Measurements on CdO (Fm-3m) find a smallest direct gap of 2.26 eV (polycrystal, optical, degenerate n-type, annealed at 900 C, Burstein shifted, photocurrent spectroscopy). HSE06+D3(BJ) predicts that wurtzite cadmium(II) oxide has a computed smallest direct gap of 1.119 eV. PBE0 gives hexagonal boron antimonide (P63mc) a computed energy gap of 2.03 eV. Experiment gives Mo (Im-3m) a volume of 15.59 Å³/atom (diffraction). PW91 predicts that molybdenum has a V/N of 15.8 Å3/atom. PBEsol gives triclinic Fe4LiNa3Se8 (P1) (remark: doubtful: it includes the strain energy of another functional's geometry) an enthalpy of formation of -0.49 eV/atom. PBE gives rhombohedral HgCdS2 (R3m) ((0001) biaxial strain, ε = -2.4%) a V/N of 25.8 Å3/atom. PBEsol gives BaPbSn2S4 (C2/m) (+0.5% biaxial strain in the (010) plane) a longest Pb–X distance (X = first-shell neighbor) of 2.979 Å and a lattice strain perpendicular to the (010) planes of -0.373 %. As measured, InPtEu (Pnma) has a = 7.469, b = 4.473, c = 8.435 Å (single crystal, single-crystal X-ray diffraction, on the paper's own axes). PBE+U gives orthorhombic InPtEu (Pnma) a lattice constant a of 7.540 Å, a unit-cell edge length b of 4.575 Å and a c of 8.537 Å. PBE gives orthorhombic chromium orthoniobate (Cmmm) a longest Nb–X distance (X = first-shell neighbor) of 2.011 Å. PBEsol predicts that trigonal LuYO3 (P3m1) ((0001) biaxial strain, ε = +1.5%) has an electron effective mass of 0.41 m₀. PBE gives trigonal CdMg (P3m1) ((0001) biaxial strain, ε = +4.5%) (remark: doubtful: the k-mesh, or the interpolation on it, may be too coarse) a density of electronic states g(E) within roughly 0.2 eV on either side of the Fermi level of 0.412 states/eV per atom. SCAN predicts that TiVGeSi3 (C2) (-3.6% uniaxial strain along [100]) has a density of electronic states g(E) within roughly 0.2 eV on either side of the Fermi level of 0.360 states/eV per atom. LDA (VWN) predicts that a sheet of TiSn2S6 has a computed smallest direct gap of 0.848 eV. PW91 gives simple cubic elemental bismuth a density of electronic states g(E) within roughly 0.2 eV on either side of the Fermi level of 0.563 states/eV per atom and a ⟨v_F⟩ of 16.56 10⁵ m/s. PBEsol predicts that RuNiGeSi (P21/m) (remark: doubtful: it includes the strain energy of another functional's geometry) has an enthalpy of formation of -0.45 eV/atom. PBEsol predicts that Au2Cu2In (P3m1) has an enthalpy of formation of 0.09 eV/atom. PET-OMat-S+D3(BJ) (machine-learned potential) predicts that monoclinic TaLi7As4 (C2/c) has a lowest Γ-point phonon frequency excluding acoustic modes (imaginary reported as negative) of 61.76 cm-1.